DFT results

compound, symmetry, system, functional, remark, volume [Å³ per atom], observed
O4TiZr, Cmmm, -1% biaxial strain in the (001) plane, PBE, -, 11.7, -
Ga6Se2Te7, C2/m, -, rev-vdW-DF2, -, 25.6, -
InPbTe, R-3m, -, rev-vdW-DF2, -, 38.3, -
CaO6Sc2Zr, R3, -, rigid-ion Morse (force field), -, 12.6, -
BN2Sb, P3m1, -, SevenNet-l3i5 (machine-learned potential), -, 11.4, -
WMo7N8, P-6m2, -3% uniaxial strain along [1-100], MACE-MPA-0 (machine-learned potential), -, 9.8, -
AlAs4Ga3, P1, Cm order with 42% unlike pairs, LDA, -, 22.3, -
β-MnO2, P42/mnm, +0.75% uniaxial strain along [110], PET-OMat-S (machine-learned potential), -, 9.8, unstrained MnO2 (P42/mnm): volume = 9.25 Å³/atom (diffraction)
Bi2MgSZn3, P4/mmm, -, r2SCAN, -, 25.7, -
Al2B3Sb5, I-4m2, +1% biaxial strain in the (001) plane, CHGNet 0.3.0 (machine-learned potential), doubtful: it relaxed to a cell whose proportions differ from the given one's by over 8%, 22.2, -
CsCl-type LaZn, -, -, r2SCAN, -, 26.4, volume = 26.37 Å³/atom (diffraction)
CInV2, P6_3/mmc, +1.5% uniaxial strain along [1-100], PBEsol, -, 13.1, -